DFT (r2SCAN) gives LuCo in P21/m a calculated band gap of 0.00 eV.
hybrid DFT (HSE06) gives ordered AlP0.5Sb0.5 in R3m, rhombohedral (at 1 GPa) a calculated band gap of 1.09 eV.
hybrid DFT (HSE06) gives Cu2GeHgS2Se2 in C2, monoclinic a calculated band gap of 0.83 eV.
rVV10 gives Bi2H2ClI3 in P3m1 a calculated band gap of 0.99 eV.
hybrid DFT (HSE06) predicts that ordered Ga0.2Al0.8Sb in R3m, rhombohedral has a calculated band gap of 1.35 eV. Experimentally, Ga0.2Al0.8Sb (alloy, F-43m) has a band gap of 1.49 eV (300 K, cast ingot, p-type 8.6e17 to 2.8e18 cm-3, optical).
DD-PBE0 predicts that FrInS2 in C2/c has a calculated band gap of 4.21 eV.
DFT (r2SCAN) gives L21 AlCo2Mn (+1.6% biaxial strain in the (001) plane, other dimensions held) a calculated band gap of 0.00 eV.
HSE06+D3(BJ) predicts that 3R-WS2 in R3m (+0.5% uniaxial strain along [11-20]) has a calculated band gap of 1.58 eV. In the lab, unstrained WS2 (3R, R3m) shows an optical gap of 2.07 eV.
TASK predicts that I6Mn2Pb in C2/m, monoclinic has a calculated band gap of 3.43 eV.
DFT (r2SCAN) predicts that BrF2K in P6_3/mmc, hexagonal has a calculated band gap of 3.11 eV.
vdW-DF-cx predicts that Hf2Ni in I4/mcm, tetragonal has a calculated band gap of 0.00 eV. In the lab, it shows a band gap of 0 eV (C16, a metal, no gap).
DFT (PBEsol) predicts that ordered HgS0.4Se0.4Te0.2 in R3m, rhombohedral has a calculated band gap of 0.00 eV.
hybrid DFT (HSE06) predicts that Ba2BiTaO6 in R-3 has a calculated band gap of 3.61 eV. When Ba2BiTaO6 (R-3) is measured, the band gap is 3.2 eV (film, 40 nm, optical absorption).
rMGGAC predicts that GeSb2S2Te2 in R3m has a calculated band gap of 0.17 eV.
BEEF-vdW predicts that CuSn in R-3m, rhombohedral has a calculated band gap of 0.00 eV.
vdW-DF-cx predicts that MgCdSe2 in P-4m2 has a calculated band gap of 1.34 eV.
DFT (r2SCAN) predicts that ordered In0.25Al0.75P0.5Sb0.5 in Cm, monoclinic (+2% biaxial strain in the (001) plane) has a calculated band gap of 1.28 eV.
GLLB-SC predicts that Zr2N2S in P-3m1 (-2.4% uniaxial strain along [0001], other dimensions held) has a calculated band gap of 1.81 eV. When Zr2N2S (P63/mmc) is measured, the optical gap is 2.9 eV (film, nanostructure, 99 nm, ellipsometry).
DFT (PBEsol) predicts that CuPSr in P6_3/mmc, hexagonal (on the lattice of BaCuP) has a calculated band gap of 0.00 eV.
hybrid DFT (HSE06) gives TaRuCo in P63/mmc (at 9 GPa) a calculated band gap of 0.00 eV.
DFT (PBEsol) gives defect chalcopyrite manganese gallium selenide (-3.6% biaxial strain in the (001) plane) a calculated band gap of 0.48 eV. Experiment gives unstrained MnGa2Se4 (defective chalcopyrite, I-4) a band gap of 2.67 eV (single crystal, 0 K, temperature-dependent optical absorption).
hybrid DFT (HSE06) gives FeLiNbSn in F-43m, cubic a calculated band gap of 1.19 eV.
r2SCAN50 gives SiP (silicon phosphide) in P-3m1, trigonal (+1% biaxial strain in the (0001) plane) a calculated band gap of 3.01 eV. In the lab, unstrained SiP (Cmc21) shows a band gap of 1.71 eV.
WC gives InGa3P3Sb in P3m1 a calculated band gap of 0.00 eV.
hybrid DFT (HSE06) gives Ag2CdGeSeTe3 in Cm, monoclinic a calculated band gap of 0.58 eV.
RS-DDH gives LiPbBr3 in P21/m a calculated band gap of 4.68 eV.
HISS gives Ba2BiNbO6 in R-3, rhombohedral (+1% biaxial strain in the (0001) plane) a calculated band gap of 3.68 eV. Experimentally, Ba2BiNbO6 (double perovskite, R-3) has a band gap of 2.8 eV (film, 300 K, UV-vis-NIR absorption).
vdW-DF3-opt2 gives BaZn2 in P6/mmm a calculated band gap of 0.00 eV.
evGW0@PBEsol predicts that Sr3Y4O9 in R3 has a calculated band gap of 5.21 eV.
HSE06+D3(BJ) predicts that In3GaSe2S2 in R3m (+2% biaxial strain in the (0001) plane) has a calculated band gap of 1.08 eV.
HISS+SOC gives ordered Mg0.4Hg0.2Zn0.4Se in I-4m2, tetragonal (at 2 GPa) a calculated band gap of 2.27 eV.
DD-RSH-CAM gives Na2SbSe4Tl in I-42m, tetragonal (on the lattice of Na2TlPSe4) a calculated band gap of 2.69 eV.